[HSE06] CsLaP4O12 [P21]: formation energy = -2.60 eV/atom
[HSE06+D3] Ca₂CuO₃ [Immm, orthorhombic]: calculated band gap = 3.27 eV [experiment: band gap 1.7 eV (electron spectroscopy)]
[BEEF-vdW] Na2ZnGe2Se6 [I4/mcm]: volume = 27.8 Å³/atom [experiment: volume 25.62 Å³/atom (293 K, diffraction)]
[LAK] YB₆ [Pm3̄m, cubic]: elastic constant C33 = 480 GPa, elastic constant C44 = 37.1 GPa, elastic constant C66 = 37.1 GPa
[HISS] demicheleite-(Cl) (BiSCl) [Pnma, orthorhombic], at the r2SCAN+rVV10 geometry: calculated least direct gap = 2.93 eV [experiment: band gap 1.89 eV (experimental value quoted from Springer Materials)]
[r²SCAN+rVV10] sphalerite-type CuF: cohesive energy = 3.43 eV per atom
[vdW-DF-cx] antifluorite Mg₂Sn: volume = 25.8 Å³/atom [experiment: volume 25.80 Å³/atom (diffraction)]
[optB88-vdW] cubic Hf₃N₄: bulk modulus = 228 GPa [experiment: bulk modulus 227 GPa (powder, compression measurements)]
[optB88-vdW] senarmontite (Sb₂O₃): calculated band gap = 3.12 eV [experiment: band gap 4.2 eV (senarmontite)]
[PBE] M'-YTaO4 [P2/c]: volume = 12.6 Å³/atom [experiment: volume 12.25 Å³/atom (diffraction)]
[AM05] Mn₃Al₂Si₃O₁₂ [Ia3̄d, cubic]: calculated least direct gap = 2.39 eV
[B3LYP] AlVTe₂O₈ [P2₁/c, monoclinic]: lattice constant a = 8.473 Å, lattice constant b = 4.881 Å, lattice constant c = 17.882 Å, cell angle β = 112.05 degrees [experiment: a = 7.935 Å (298 K, X-ray diffraction, on the paper's own axes)]
[HSE06] defect stannite HgIn₂Te₄: volume = 35.9 Å³/atom [experiment: HgIn2Te4 (I-4): volume 33.81 Å³/atom (diffraction)]
[r²SCAN+rVV10] C14 Laves phase NbFe₂ [P6₃/mmc, hexagonal]: lattice constant a = 4.872 Å, lattice constant c = 7.928 Å [experiment: a = 4.83, c = 7.89 Å (C14)]
[r²SCAN with independent particles and r²SCAN's gap] NaCl-type CsF, geometry: r2SCAN: electronic permittivity = 2.42 [experiment: electronic permittivity 2.17 (low temperature)]
[BEEF-vdW] B27 FeB: lattice constant a = 5.441 Å, lattice constant b = 2.948 Å, lattice constant c = 4.035 Å [experiment: a = 5.501, b = 2.948, c = 4.06 Å (powder X-ray diffraction, on the paper's own axes)]
[PBEsol] B2 YAu [Pm3̄m, cubic]: formation energy = -0.87 eV/atom
[HSE06+D3] C15 LaAl₂: lattice constant a = 7.979 Å [experiment: a = 8.12 Å (Cu2Mg type (C15))]
[LC-ωPBE] KSbSe₂ [P1̄, triclinic], at the r2SCAN+rVV10 geometry: calculated least direct gap = 6.43 eV
[vdW-DF2] RuIn₃ [P4₂/mnm, tetragonal]: longitudinal speed of sound = 3.78 km/s, transverse speed of sound = 2.16 km/s, Debye temperature = 241 K [experiment: Debye temperature 258 K (single crystal, calorimetric, specific heat)]
[B3LYP, Reuss's bound, as under hydrostatic pressure] ilmenite FeTiO3 [R-3]: bulk modulus = 154 GPa [experiment: bulk modulus 170 GPa (ilmenite)]
[r²SCAN+D4] RbPSe₆ [Pca2₁, orthorhombic]: formation energy = -0.41 eV/atom
[optB86b-vdW] CdO [Fm-3m]: TO phonon at Γ = 254 cm⁻¹ [experiment: zone-centre TO phonon 32.5 meV]
[vdW-DF2] LiAlO₂ [P4₁2₁2, tetragonal]: calculated least direct gap = 4.63 eV